PBE0@PBE run on indium aluminum nitride (InAlN2) (#156) finished: calculated minimum direct band gap = 1.859 eV [experiment: Al0.5In0.5N (alloy, wurtzite, P63mc): optical gap 2.56 eV (film, sputtered on sapphire, degenerate n-type 10^20-10^21 cm-3, Burstein-Moss shifted)]
DFT (PBEsol) run on intermetallic SrAlSn (#187), constrained to the SrAlGe lattice finished: softest optical mode frequency at q = 0 (negative if unstable) = -79.96 cm-1
DFT (PBEsol) run on lanthanum titanium ruthenium oxide (La2TiRuO6) (#123) finished: DOS near EF (about ±0.2 eV) = 0.261 states/eV per atom
DFT (PBE) run on MgHg2ZnSe4 (I-42m) (remark: doubtful: it includes the strain energy of another functional's geometry) finished: energy per atom referenced to the Pmm2 atomic arrangement = 3.623 meV/atom
SevenNet-l3i5 (machine-learned potential) run on Hf2ZrTiO8 (P2), +1.6% uniaxial strain along [001] finished: V/N = 13.8 A^3/atom
HSE06@PBE run on WZ aluminium arsenide, under uniaxial strain of -2.4% in the [11-20] direction finished: calculated bandgap = 2.15 eV [experiment: unstrained AlAs (F-43m): band gap 2.17 eV (300 K)]
r2SCAN meta-GGA run on As2Li5NTi (#123) finished: lattice parameter along the a axis = 5.554 Å, c-axis length = 3.997 Å, calculated density = 3.318 g/cm³, average distance from each atom to its closest neighbor = 2.205 Å
DFT (PBEsol) run on tantalum niobium phosphide (Ta4NbP5) (#187) finished: calculated bandgap = 0.00 eV
DFT (PBEsol) run on CaO6SnSrZr (#123) finished: harmonic mean of the directional hole effective masses = 1.415 m₀
revPBE run on MoS2Se2W (#6), -4.5% (001) biaxial strain finished: calculated minimum direct band gap = 1.168 eV [experiment: MoS2Se2W (alloy, P63/mmc): optical gap 1.74 eV (nanostructure, UV-Vis absorbance)]
r2SCAN+D3(BJ) run on F4H4NSc (#140) (remark: doubtful) finished: lattice parameter along the a axis = 5.464 Å, c-axis length = 13.28 Å
DFT (PBE) run on sodium iron zinc arsenide (Na4Fe3ZnAs4) (#25), under uniaxial strain of -0.5% in the [100] direction finished: longest Fe bond length in the first coordination shell = 2.881 Å, average Poisson strain = 0.170 %
rev-vdW-DF2 run on GeGa2Te4 (R-3m), +3% uniaxial strain along [0001] finished: V/N = 27.6 A^3/atom
r2SCAN meta-GGA run on Cd4S2SeTe (#38) finished: harmonic mean of the directional hole effective masses = 0.268 m₀, relative energy vs. the Pm ordering with 46% heteroatomic pairs = 13.92 meV/atom
PBE+D3(BJ) run on HfS3Se5Sn3 (#6) finished: shortest center-to-vertex distance in the Se coordination polyhedron = 2.676 Å, longest Se bond length in the first coordination shell = 2.756 Å
rev-vdW-DF2 run on Ge2SbScTe5 (#156), -3% (0001) biaxial strain, out-of-plane dimension fixed finished: average distance from each atom to its closest neighbor = 2.887 Å, shortest center-to-vertex distance in the Te coordination polyhedron = 2.853 Å, longest Te bond length in the first coordination shell = 3.220 Å
DFT (PBEsol) run on TlSe-type InGaSe2 (I4/mcm) finished: V/N = 24.5 A^3/atom
HSE03 run on BrGe2P, 2D form, biaxially strained in plane by -2% finished: calculated bandgap = 1.26 eV
LAK run on lanthanum scandium titanium oxide (La2ScTiO6) (#123), at 8 gigapascals finished: DOS near EF (about ±0.2 eV) = 0.336 states/eV per atom, spin polarization P close to the Fermi level = 46.77 %
DFT (PBEsol) run on cobalt silver aluminum antimonide (CoAgAlSb) (#31) finished: DOS near EF (about ±0.2 eV) = 0.561 states/eV per atom
HSEsol run on indium(II) telluride, 2D form finished: calculated minimum direct band gap = 2.398 eV
DFT (PBEsol) run on wurtzite zinc telluride (#186), +1.5% (0001) biaxial strain (remark: without LO-TO splitting) finished: highest-frequency Γ mode without LO–TO splitting = 176 cm-1 [experiment: unstrained ZnTe (zinc blende, F-43m): highest zone-centre phonon 177 cm⁻¹ (single crystal, 300 K, off-resonance Raman)]
SevenNet-0 (machine-learned potential) run on SnGeC8 (R3m) finished: bulk modulus = 265 GPa
r2SCAN meta-GGA run on zirconium platinum silicide (ZrPtSi) (#216) finished: calculated minimum direct band gap = 2.124 eV